Computed values

## LiSrP [#187], +2.4% biaxial strain in the (11-20) plane
hybrid DFT (HSE06) results
remark: without LO-TO splitting
highest optical phonon frequency at Γ: 422 cm⁻¹

## ordered In0.8Ga0.2As [#44]
vdW-DF2 results
remark: without LO-TO splitting
highest optical phonon frequency at Γ: 207 cm⁻¹
measured: In0.8Ga0.2As (alloy, F-43m): highest zone-centre phonon = 250 cm⁻¹ (far-infrared reflectivity)

## GaAl7As8 [P3m1]
DFT-PBEsol results
remark: without LO-TO splitting
highest optical phonon frequency at Γ: 384 cm⁻¹

## CaAg2Cu4 [#139]
DFT-PBEsol results
remark: without LO-TO splitting
highest optical phonon frequency at Γ: 264 cm⁻¹

## ordered Sn0.25Si0.25Ge0.5 [#156], +4.5% uniaxial strain along [1-100]
DFT (r2SCAN) results
remark: without LO-TO splitting
highest optical phonon frequency at Γ: 383 cm⁻¹

## BeZn2Te3 [P3m1], at 1 GPa
hybrid DFT (HSE06) results
remark: without LO-TO splitting
highest optical phonon frequency at Γ: 481 cm⁻¹

## ordered Hf0.5Ti0.5PdW [#44], +2.25% uniaxial strain along [010], other dimensions held
DFT (r2SCAN) results
remark: without LO-TO splitting
highest optical phonon frequency at Γ: 272 cm⁻¹

## chalcopyrite AuInTe2
DFT-PBEsol results
remark: without LO-TO splitting
highest optical phonon frequency at Γ: 165 cm⁻¹

## Ca3Zn [Pm-3m], on the lattice of Ca3Mg
HISS results
remark: without LO-TO splitting
highest optical phonon frequency at Γ: 189 cm⁻¹

## ScZnGa2 [R-3m]
PET-MAD-S 1.6 (machine-learned potential) results
remark: without LO-TO splitting
highest optical phonon frequency at Γ: 238 cm⁻¹

## Fr2CdH4 [#139]
DFT-PBEsol results
remark: without LO-TO splitting
highest optical phonon frequency at Γ: 1087 cm⁻¹

## WGeSi [Fdd2]
DFT-PBEsol results
remark: without LO-TO splitting
highest optical phonon frequency at Γ: 341 cm⁻¹